Calculated properties

1. B2 Ge1 Mo1 Ta1 [Pmmn, orthorhombic]: r2SCAN ρ 10.65 g/cm³, formation energy ΔEcp relative to the most competing phases 168 meV/atom, cohesive energy of the solid 6.37 eV/atom, DOS(EF) 0.30 per eV per atom
2. (211) In1 N1 Y3 surface [Pm-3m, cubic]: r2SCAN γ_surf 1.44 J/m²
3. Ca1 In1 Se8 Y3 Zn1 [Pmc21, orthorhombic]: HSE06 calculated minimum direct band gap 2.71 eV, calculated electronic band gap Eg with SOC included 2.52 eV
4. Sr4Bi3 [I-43d]: r2SCAN+rVV10 average formation energy E_f for a vacancy set 1.41 eV
5. ordered Hg0.5Cd0.5O [R-3m, rhombohedral]: HSE06 calculated energy band gap 1.99 eV
6. (331) Au1 Ca1 Sb1 surface [F-43m, cubic]: r2SCAN γ_surf 0.82 J/m²
7. Ga1 Hf4 N2 Pb1 Tl1 [P3m1, trigonal]: r2SCAN bulk modulus K 110 GPa
8. Nb6 O11 Si2 [R-3m, rhombohedral]: HSE06 calculated energy band gap 0.78 eV
9. Ca6Lu4CoNi15GaSi3 [P-1], (100) surface: RPBE Ead of N using RPBE -0.89 eV
10. Hf1 Se6 Zr2 [P-3m1, trigonal]: r2SCAN+D4 average volume per atom 25.9 Å^3/atom
11. FeAl5B3As8O32(AsO4) [C2], neutral O vacancy: r2SCAN+U total magnetic moment difference (cell with one vacancy minus perfect cell) 0.00 μ_B
12. Ba6 Mn1 Nb4 O18 [R-3m, rhombohedral]: r2SCAN E_f -3.09 eV/atom
13. Ca2 F5 H1 O1 Sr1 [P3m1, trigonal]: r2SCAN calculated energy band gap 6.34 eV
14. ordered Sn0.5Ge0.25Si0.25 [I-42d, tetragonal]: HSE06 magnetic moment per atom 0.00 μB/atom
15. MgBe2Zn2Po5 [C2], (102) surface: r2SCAN γ_surf 0.28 J/m²
16. SmZnAsO [P4/nmm]: HSE06 (remark: 4f levels left out) calculated energy band gap 1.77 eV; vs experimental value: band gap = 1.9 eV (optical)
17. Cs1 Ge2 Mn6 [P4/mmm, tetragonal]: r2SCAN average volume per atom 22.2 Å^3/atom
18. Gd12Mg3Al10Si6O48 [R-3]: r2SCAN shear modulus of elasticity 94 GPa, Young's modulus (Y) 237 GPa
19. Cd7 Ge1 Mg13 Se35 Zn14 [P1, triclinic]: HSEsol ρ 4.62 g/cm³
20. Sr2NdTaO6 [P21/c], (100) surface: RPBE RPBE adsorption energy of H2O -0.51 eV
21. barium bismuthate [Pnma, orthorhombic]: PBEsol E_f -1.84 eV/atom
22. ZnGa2GeAs4 [P-42c]: HSE06 calculated energy band gap 0.92 eV
23. MnPd2 [Pnma], (012) surface: r2SCAN γ_surf 1.70 J/m²
24. magnesium bismuthate [P-31m, trigonal]: HSE06 calculated minimum direct band gap 1.84 eV, calculated electronic band gap Eg with SOC included 1.88 eV; vs experimental value: Bi2MgO6 (P42/mnm): optical gap = 1.8 eV (diffuse reflectance), band gap = 1.8 eV (approximate, n-type conducting)